Simulation summary

(100) rock-salt NbC surface (space group Fm-3m) | r²SCAN | r2SCAN molecular adsorption energy of H2O: -0.58 eV
Al17ZnTiAs19 (space group P1) | r2SCAN+rVV10 | shear modulus G: 39 GPa
Ca2Cu2Sn3 (space group Cmcm) | r2SCAN+rVV10 | net spin moment: 0.00 μ_B/atom
ordered Ti3In0.5Ga0.5 (space group Pmma) | r²SCAN | crystal density: 5.68 g/cm^3 | E_coh: 4.42 eV/atom | D(E_F): 0.541 per eV per atom
CaSO3 (space group P63), N on O's site | r2SCAN, against HSE06's band edges | energy of the defect's acceptor level (E_VBM = 0): 0.92 eV | N defect level depth (deepest level): 0.92 eV
Nd5NSe4 (space group C2/m) | r²SCAN | shear modulus G: 46 GPa | E-modulus: 116 GPa
La3YO5Te (space group P3m1) | r²SCAN | crystal density: 6.39 g/cm^3 | energy relative to the most stable decomposition products: 125 meV/atom | E_coh: 6.65 eV/atom
Ga4Au3Rb (space group P4/mmm) | r2SCAN+rVV10 | V/N: 21.4 A^3/atom
(010) ReAgTe4 surface (space group P2_1/c) | r2SCAN+rVV10 | electron work function: 4.71 eV
(001) Zr2GaSbTe2 surface (space group P-4m2) | r²SCAN | electron work function: 4.76 eV
RaCuO2 (space group P4/mmm) | r2SCAN+U | enthalpy of formation: -1.70 eV/atom
Ag3PbRu4O12 (space group R3m) | r²SCAN | net spin moment: 0.03 μ_B/atom
CrPt4Ga2 (space group Pnma) | r²SCAN | maximum local magnetic moment: 3.16 Bohr magnetons | μ_0M_s: 0.00 T | Fermi-level spin polarization magnitude: 0.00 % | energy gain of the FM state over the most stable alternative spin configuration: -212 meV per magnetic atom
MgBiSbO6 (space group P4_2nm) | r2SCAN+rVV10 | enthalpy of formation: -1.74 eV/atom
(01-12) A-type Dy2O3 surface | r²SCAN | γ_surf: 1.23 J/m2
Sb2Si2O7 (space group P-1) | r²SCAN | static dielectric constant κ: 8.5
Bi3Sr8SbTe2 (space group P1), neutral Te-site vacancy, Te-rich conditions | r2SCAN+rVV10 | E_f: 4.60 eV
Mg2BiLi3O6 (space group Fddd) | r2SCAN+rVV10 | enthalpy of formation: -2.17 eV/atom
Sr4Ba2C9 (space group C2/m) | HSE | computed VBM–CBM gap: 0.90 eV
InAsO3 (space group R-3) | r2SCAN+rVV10 | enthalpy of formation: -1.54 eV/atom
CoNdGe (space group P4/nmm) | r2SCAN+rVV10 | V/N: 19.8 A^3/atom [experiment: volume = 19.38 Å³/atom (diffraction)]
ordered Ba0.75Ca0.25O (space group Amm2) | HSE | computed smallest valence-to-conduction band separation at the same k-point: 3.75 eV
In4SnSe2S6 (space group R3m) | r2SCAN+rVV10 | enthalpy of formation: -0.66 eV/atom
K2GeP2 (space group Ibam) | r2SCAN+rVV10 | crystal density: 2.54 g/cm^3 | energy relative to the most stable decomposition products: -27 meV/atom | E_coh: 3.09 eV/atom
(101) HgK2SiO4 surface (space group I-4) | r²SCAN | γ_surf: 0.59 J/m2
La3SbN (space group P6_3/mmc) | r²SCAN | crystal density: 7.01 g/cm^3 | E_coh: 5.07 eV/atom | D(E_F): 0.613 per eV per atom
GaIrRu3Ge3 (space group R3) | r²SCAN (remark: without spin-orbit coupling) | computed VBM–CBM gap: 0.05 eV
Ag2CsI3 (space group P2_1) | r2SCAN+rVV10 | bulk modulus: 18 GPa
N2O3 (space group P-421m) | evGW0 | computed VBM–CBM gap: 7.64 eV
Ga2Te3 (space group P4_2/mnm) | r2SCAN with spin-orbit coupling | r2SCAN Rashba fraction of the CBM spin texture: 0.00 % | valence-band-edge valley splitting calculated with r²SCAN: 0.000 meV
Sc3KO5 (space group P2_1/m) | r2SCAN+rVV10 | enthalpy of formation: -3.50 eV/atom
K2ZnO2 (space group Ibam), (121) surface | r2SCAN+rVV10 | γ_surf: 0.58 J/m2